Simulation summary

1. EuB2O3F2 (space group #62): r2SCAN cell volume per atom 9.8 Å³ per atom
2. YCrO2S (space group Imma): r2SCAN cell volume per atom 13.8 Å³ per atom
3. intermetallic Li3Pd4In4 (space group #156): r2SCAN+rVV10 cell volume per atom 17.3 Å³ per atom
4. cesium cobalt gold arsenide CsCoAuAs (space group #129): r2SCAN cell volume per atom 25.0 Å³ per atom
5. Pa3As4 (space group I-43d), no spin: r2SCAN cell volume per atom 22.4 Å³ per atom
6. (H3O)2LiAlF6 (space group P-3m1): r2SCAN+rVV10 cell volume per atom 11.9 Å³ per atom
7. lithium cobalt iron sulfide LiCo2FeS4 (space group #5): r2SCANh cell volume per atom 19.2 Å³ per atom
8. Ca3Au2In (space group P4/mmm): r2SCAN cell volume per atom 25.1 Å³ per atom
9. lithium gallium sulfide LiGaS2 (space group #152): vdW-DF3-opt2 cell volume per atom 19.4 Å³ per atom [experiment: LiGaS2 (Pna21): volume 20.01 Å³/atom (diffraction)]
10. Cu3PaS4 (space group P-43m): r2SCAN cell volume per atom 23.4 Å³ per atom
11. Li17Mn7SeO25 (space group #5): r2SCAN+U cell volume per atom 8.3 Å³ per atom
12. spinel Ni3S4: r2SCAN cell volume per atom 14.9 Å³ per atom [experiment: volume 15.10 Å³/atom (diffraction)]
13. Ba3Br2F4 (space group #139): PBE0 cell volume per atom 23.7 Å³ per atom
14. intermetallic La2Ru3Ga (space group #166): PBEsol cell volume per atom 18.3 Å³ per atom
15. cesium actinium bromide Cs3AcBr6 (space group #14): PBE cell volume per atom 49.6 Å³ per atom
16. rubidium chromium oxide RbCr3O8 (space group #164): r2SCAN cell volume per atom 15.9 Å³ per atom